DFT (LDA) gives scandium aluminum nitride (ScAlN2) (P4/mmm) ((001) biaxial strain, ε_∥ = +2%) a calculated largest energy gap near the Fermi level of 0.651 eV and a calculated energy gap between occupied and unoccupied states of 0.651 eV.
DFT-PBEsol gives a neutral native cesium interstitial in CsBe2BO3F2 (R32) (36-atom host supercell) a calculated largest energy gap near the Fermi level of 4.310 eV and a calculated energy gap between occupied and unoccupied states of 1.216 eV. In experiments on undoped CsBe2BO3F2 (R32), the optical gap is 8.23 eV (UV absorption edge).
PBE0@PBE gives arsenic-site phosphorus in cristobalite-type BAsO4 (1/5 substitution) a calculated largest energy gap near the Fermi level of 7.493 eV and a calculated energy gap between occupied and unoccupied states of 7.493 eV.
DFT-HSE06 gives α-LiGaO2 (R-3m) a calculated largest energy gap near the Fermi level of 6.208 eV and a calculated energy gap between occupied and unoccupied states of 6.208 eV. Experimentally, LiGaO2 (orthorhombic, Pna21) has a band gap of 5.6 eV.
DFT-HSE06 gives Ba3MgNb2O9 (P-3m1) a calculated largest energy gap near the Fermi level of 4.232 eV and a calculated energy gap between occupied and unoccupied states of 4.232 eV.
DFT-HSE06 gives Al5P2As2Sb (Imm2) a calculated largest energy gap near the Fermi level of 1.572 eV and a calculated energy gap between occupied and unoccupied states of 1.572 eV.
TPSS predicts that antimony-site tellurium in Al4As3Sb (Pmm2) (1/4 substitution) has a calculated largest energy gap near the Fermi level of 0.957 eV and a calculated energy gap between occupied and unoccupied states of 0.000 eV.
PBE0 gives silver-site cobalt in rubidium silver oxide (RbAgO) (I4/mmm) (1/12 substitution) (remark: doubtful) a calculated largest energy gap near the Fermi level of 2.893 eV and a total spin magnetic moment of the cell of 2 μ_B.
B3LYP predicts that a neutral arsenic vacancy in In4SbAs3 (P-43m) (32-atom host supercell) (remark: doubtful: the step to a band edge, which was taken from another method's bands, may not hold here) has a calculated largest energy gap near the Fermi level of 0.271 eV and a calculated energy gap between occupied and unoccupied states of 0.187 eV.
DFT-r2SCAN predicts that alpha-CsCl has a calculated largest energy gap near the Fermi level of 5.860 eV and a calculated energy gap between occupied and unoccupied states of 5.860 eV. Measurements on it find a band gap of 8.3 eV.
DFT-r2SCAN predicts that sulfur-site iodine in a sheet of GeSSe (1/12 substitution) has a calculated largest energy gap near the Fermi level of 0.313 eV and a calculated energy gap between occupied and unoccupied states of 0.000 eV.
PBE0 gives diamond cubic Si a calculated largest energy gap near the Fermi level of 1.919 eV and a calculated energy gap between occupied and unoccupied states of 1.919 eV. Experimentally, it has a band gap of 1.17 eV (diamond cubic, 0 K, literature experimental gap versus temperature).